Simulation summary

HSE06@PBE predicts that a neutral Se interstitial in GaIn5Se5S (P3m1) (36-atom cell) has a computed widest band gap in the vicinity of the Fermi level of 0.948 eV and a computed E_gap (HOMO-LUMO) of 0.948 eV.

PBE+D2 gives tetragonal ZrOS (P4/nmm) a computed widest band gap in the vicinity of the Fermi level of 0.816 eV and a computed E_gap (HOMO-LUMO) of 0.816 eV.

PBE predicts that a Ba substitutional on Cs in hexagonal MgCsCl3 (P6_3/mmc) (1 in 6) (remark: doubtful: the moment doesn't fit the electron count, so bands are partly filled on this k-mesh) has a computed widest band gap in the vicinity of the Fermi level of 4.816 eV and a computed E_gap (HOMO-LUMO) of 0.000 eV. Measurements on undoped MgCsCl3 (P63/mmc) find a band gap of 8.5 eV.

AM05 gives GeSiO4 (Cmmm) (under +2% of biaxial strain in the (001) plane ({001} on the underlying tetragonal axes)) a computed widest band gap in the vicinity of the Fermi level of 2.467 eV and a computed E_gap (HOMO-LUMO) of 2.467 eV.

HSE06 gives SnSi5C6 (P3m1) a computed widest band gap in the vicinity of the Fermi level of 1.542 eV and a computed E_gap (HOMO-LUMO) of 1.542 eV.

LDA gives a neutral O monovacancy (site 1 of 4) in cadmium zinc oxide (CdZn3O4) (P3m1) (32-atom cell) a computed widest band gap in the vicinity of the Fermi level of 0.416 eV and a computed E_gap (HOMO-LUMO) of 0.416 eV. When CdZn3O4 (alloy, P63mc) is measured, the band gap is 2.46 eV (film, near-band-edge luminescence).

r2SCAN predicts that a neutral P monovacancy in In2PAs (P-4m2) (32-atom cell) has a computed widest band gap in the vicinity of the Fermi level of 0.743 eV and a computed E_gap (HOMO-LUMO) of 0.000 eV.

mBJ gives a neutral O monovacancy (2-fold site) in SnHfSiGeO8 (I-4m2) (24-atom cell) (remark: doubtful) a computed widest band gap in the vicinity of the Fermi level of 1.742 eV.